Computed values

We ran vdW-DF-cx on Ta2Ag (Fmmm) and found that its calculated band gap is 0.0 eV.

We ran PET-OMat-S (machine-learned potential) on Nb5Mn4Rh (P4/mmm) and found that its bulk modulus is 205 GPa.

When Y2Sc2O (P4/mmm) (at 2 GPa) is calculated with DFT-PBEsol, the density of states within about 0.2 eV of the Fermi level is 1.043 states/eV per atom.

We ran DFT-r2SCAN on B3Al3As2Sb4 (P3m1) and found that its volume is 22 Å³ per atom.

We ran DFT-HSE06 on ferroelectric LiTaO3 (+3.38% shear strain between [0001] and [11-20]) and found that its calculated band gap is 5.3 eV. As measured, unstrained LiTaO3 (R3c) has a band gap of 4.53 eV (powder, diffuse reflectance).

When C4H3Cl2NS (P21/c) (at 1.5 GPa) is calculated with HSE06+D3(BJ) (remark: without LO-TO splitting), the highest zone-center phonon frequency is 3274 cm⁻¹.

We ran DFT-PBEsol on Ca4Mn3Zn (Pmm2) and found that its volume is 25 Å³ per atom.

When SrCaFeN2 (C2/m) is calculated with DFT-HSE06, the volume is 18 Å³ per atom.

We ran vdW-DF3-opt2 on Sc2Cd (I4/mmm) (remark: doubtful: it includes the strain energy of another functional's geometry) and found that its formation energy is -0.2 eV per atom.

We ran DFT-HSE06 on PtZn3 (I4/mmm) and found that its elastic constant C13 is 95.46 GPa, its elastic constant C33 is 211.4 GPa, its elastic constant C44 is 79.09 GPa and its Poisson's ratio (Hill average) is 0.319.

We ran PBEsol+DMFT on NbCoCu4 (F-43m) and found that its largest lasting moment of a d shell in the paramagnet is 0.279 μB, its largest instantaneous moment of a d shell is 1.790 μB and its mass enhancement of the quasiparticles is 1.291.

We ran MS1 on MgAg2GeSe4 (Ama2) and found that its hole mass (harmonic mean over directions) is 0.259 m_e and its median energy of the optical transitions is 4.346 eV.

When Nb2GaAl3 (R-3m) is calculated with HSE03, the shear modulus (Hill average) is 92.95 GPa, the Young's modulus (Hill average) is 231.2 GPa, the elastic constant C11 is 268.8 GPa, the elastic constant C12 is 88.96 GPa, the elastic constant C13 is 85.02 GPa and the elastic constant C33 is 298.0 GPa.

When Mg2HgCdSe4 (P3) is calculated with DFT-HSE06, the volume is 28 Å³ per atom.

We ran DFT-PBEsol on WCo2Al (Fm-3m) (on the lattice of TaCo2Al) and found that its mean distance to the nearest neighbour is 2.549 Å and its mean distance from the W site to its 8 nearest neighbours is 2.549 Å.

We ran DFT-r2SCAN on TiHf2TaSi4 (Pmmm) and found that its volume is 16 Å³ per atom.

We ran DFT-r2SCAN on LiSb3O4Br2 (Amm2) (on the lattice of LiSb3O4Cl2) and found that its elastic Debye temperature is 317.5 K.

When ZrPt2S4Te2 (C2/m) is calculated with DFT-PBEsol, the volume is 23 Å³ per atom.

When Al2MoC2 (P-6m2) is calculated with PET-OMAD-S (machine-learned potential), the volume is 12 Å³ per atom.

When Mg2SbAs3 (Cmc21) (at 1.5 GPa) is calculated with DFT-HSE06, the longest distance from Sb to its first shell of neighbours is 2.634 Å and the change in volume is -2.809 %.

When AuAg2S2 (C2/m) is calculated with DFT (LDA) (remark: doubtful: it includes the strain energy of another functional's geometry), the formation energy is 0.0 eV per atom.

When Ca2Al3Ga5 (Amm2) is calculated with DFT-r2SCAN, the lattice constant a is 6.172 Å, the lattice constant b is 6.170 Å, the lattice constant c is 10.73 Å, the density is 4.142 g/cm³, the mean distance to the nearest neighbour is 2.705 Å and the shortest distance from Ga to its first shell of neighbours is 2.480 Å.

When Sc2SSe2 (R3m) is calculated with HSE06+D3(BJ), the volume is 22 Å³ per atom.

We ran rev-vdW-DF2 on PNO2F6 (C2/m) (+2% biaxial strain in the (001) plane) and found that its energy relative to the unstrained cell is -0.163 meV/atom and its mean in-plane stress, positive in tension is 0.644 GPa.